Computed values

Formula; Space group; System; Theory; Remark; Result; experimental value
CaCdMn2Bi4; Pmm2; -; MACE-MPA-0 (machine-learned potential); -; formation enthalpy -0.01 eV per atom; -
ordered PbSe0.25S0.75; P4/mmm; -; r²SCAN; doubtful: it includes the strain energy of another functional's geometry; formation enthalpy -0.67 eV per atom; -
Ti3CN2; P-3m1; +1.5% (11-20) biaxial strain; GGA-PBE; -; "length of lattice vector a 3.052 Å; lattice constant c 7.516 Å; ρ 5.088 g cm⁻³; mean nearest-neighbour distance 2.134 Å; shortest bond length from N to its first coordination sphere 2.129 Å; longest center-to-vertex distance in the N coordination polyhedron 2.200 Å"; -
ordered In0.5Ga0.5AlO3; R3; +1.5% uniaxial deformation along [1-100]; GGA-PBE; -; mean atomic volume 10.2 Å3/atom; -
Rb2VPAs; Immm; at 4.5 GPa; GGA-PBEsol; -; "total DOS at the Fermi energy 0.381 states/eV per atom; electron spin polarization in an energy window around EF 34.26 %; maximum spin magnetic moment on a single atom 1.712 μB"; -
AuAg; P6_3/mmc; -; GGA-PBEsol; -; "ρ 12.62 g cm⁻³; mean nearest-neighbour distance 2.728 Å; length of lattice vector a 4.133 Å; lattice constant c 5.422 Å; avg. NN distance at the Ag site (6 neighbors) 2.744 Å"; -
HfZrO4; C2; -; SevenNet-l3i5 (machine-learned potential); -; formation enthalpy -3.40 eV per atom; -
YScTa2O8; P2; -; SevenNet-l3i5+D3(BJ) (machine-learned potential); -; mean atomic volume 12.3 Å3/atom; -
Al2TeS; Fmmm; on the lattice of Ga2TeS; r²SCAN; -; "mean nearest-neighbour distance 2.598 Å; Al-site bond distance averaged over the first neighbor shell 3.170 Å"; -
face-centered cubic Ni; -; -; DFT-LDA; -; magnetic moment 0.60 μB/atom; saturation moment per atom = 0.6 μB (bulk)
Sn3N4; I-43d; pressurized to 15 GPa; rSCAN; -; electron effective mass m* 0.13 mₑ; -
Cu2GaBSe4; I-4; -; GGA-PBEsol; -; formation enthalpy -0.28 eV per atom; -
β-quartz SiO2; -; -; CHGNet 0.3.0 (machine-learned potential); without LO-TO splitting; highest optical phonon frequency at Γ 1133 cm-1; SiO2 (P42/mnm): highest zone-centre phonon = 966.2 cm⁻¹ (Raman)
TiTaAl4; Amm2; +2% equibiaxial strain in (010), other strain components zero; GGA-PBE; -; "density of states within about 0.2 eV of the Fermi energy 0.455 states/eV per atom; E_strain 11.15 meV/atom; half-trace of the in-plane stress tensor (compression negative) 5.251 GPa"; -
WSSe; P-6m2; -; r2SCAN+rVV10+SOC; -; mean atomic volume 19.3 Å3/atom; -
NiBrI; -; sheet; PBE+U; -; maximum spin magnetic moment on a single atom 1.713 μB; -
TiWSe5; Pmn21; at 2.5 GPa; GGA-PBE; -; "length of lattice vector a 4.573 Å; b 5.945 Å; lattice constant c 14.86 Å; ρ 5.152 g cm⁻³; mean nearest-neighbour distance 2.328 Å"; -
SnSiO4; Cmmm; -0.5% biaxial strain in the (001) plane; GGA-PBEsol; -; mean atomic volume 9.9 Å3/atom; -
K2PdO2; Immm; -; GGA-PBEsol; without LO-TO splitting; highest optical phonon frequency at Γ 522 cm-1; -
ordered Ta1.5Nb1.5Pb; R32; +2.4% (0001) biaxial strain; PET-OMAD-S (machine-learned potential); -; mean atomic volume 18.9 Å3/atom; -
TiCo2PtSi4; Pm; -2% uniaxial deformation along [100]; GGA-PBE; -; "density of states within about 0.2 eV of the Fermi energy 0.586 states/eV per atom; E_strain 1.540 meV/atom; σ (uniaxial, tension positive) -1.555 GPa"; -
Tl2SeBr6; Fm-3m; -; DFT-LDA; -; "Voigt–Reuss–Hill shear modulus 11.98 GPa; Young's modulus (Voigt–Reuss–Hill average) 31.47 GPa; C11 38.78 GPa; C12 22.85 GPa; C44 15.74 GPa"; -
GaAlO3; R3m; +0.8% biaxial strain in the (11-20) plane; HSE06@PBE; -; calculated energy gap 4.63 eV; GaAlO3 (alloy, R-3c): band gap = 6.45 eV (film, XPS energy-loss onset)
SnZrS2Se2; -; 2D sheet; GGA-PBEsol; -; calculated energy gap 0.00 eV; -